crystal	symmetry	case	observed	theory	remark	net magnetization [Bohr magnetons per atom]
GdB5C	P4mm	same cell size and shape as LaB5C	-	PBE	-	0.94
Ruddlesden–Popper FeSr2O3F	-	-	-	r2SCAN	-	0.68
InFeO3	R3c	spins ferromagnetic	-	r2SCAN	-	0.92
NbRuSr2O6	I4/m	(001)-plane biaxial strain: -4.5%	-	TPSS	-	0.10
WRuO5	I4mm	at p = 1.5 GPa	-	PBE	-	0.14
FeCoNi	Imm2	+1.5% uniaxial strain along [010]	unstrained Fe0.333Co0.333Ni0.333 (alloy, Fm-3m): saturation moment per atom 1.702 μB (5 K, SQUID magnetometry)	LDA	doubtful	1.36
CrCo3Si4	R3	-	-	r2SCAN	-	0.37
VBiTe4	C2/m	-	-	PBEsol	-	0.21
VHfSe4	P-3m1	-	-	LDA	-	0.17
cubic Co3O4	-	-	-	optB88-vdW	-	0.00
Fe	I4/mmm	strained +6.75% in shear between [100] and [001]	Fe (bct, I4/mmm): saturation moment per atom 2.2 μB (40 K, 0.8 nm film on MgO(001), Au capped, polarised neutron reflection)	PBEsol	-	0.00
MnTiCa2O6	Fm-3m	same cell size and shape as Sr2TiMnO6	-	PBEsol+U	-	0.30
CoCl2	-	isolated sheet, biaxial strain ε∥ = +2.4%	-	HSE06	-	1.00
CrZrHfN3	P3m1	-	-	PBEsol	not the ground state	0.31
VSnGe2	P-4m2	same cell size and shape as SnSiGe2	-	vdW-DF-cx	-	0.24
FeSc2CaO6	R-3	same cell size and shape as CaLa2FeO6	-	PBEsol	-	0.20
TiFe2BaO6	R3	-1% uniaxial strain parallel to [0001]	-	HSEsol	-	0.00
Fe2PtNi	Pmmm	on the lattice of Ru2PtNi	-	revTPSS	-	1.71
T′-phase CuSm2O4	-	-	-	PBEsol	-	1.40
Al3FeLi4O8	R-3m	-	-	PBE+U	-	0.31
rhombohedral CrBr3	-	-	saturation moment per atom 0.75 μB (BiI3 type, saturation magnetization, easy axis c)	PBE0	-	0.75
CoFeB2	I-4m2	-	-	revPBE	-	0.39
Co6MoAl	P4/mmm	-	-	PBE	-	0.12
Mn2SeTe	P2/m	under uniaxial strain of +3% in the [001] direction, other dimensions fixed	-	PBEsol	-	0.00
LiMn3Fe4O12	Im-3	-	-	PBE+U	-	1.50
PdFe7	Im-3m	-	-	PBE	-	2.14
MnRu3O8	C2/m	(001)-plane biaxial strain: +3%	-	PBEsol	-	0.16
alpha-MnNaO2	-	-	-	r2SCAN	not the ground state	1.00
B2 PdMn	-	-	-	SCAN	not the ground state	2.27
CaGeCrO4	Pnma	-	-	PBE+U	-	0.00
SrP2V2O8	R-3	-	-	r2SCAN	-	0.00
Co3Fe	Pm-3m	-	-	PBE	-	1.79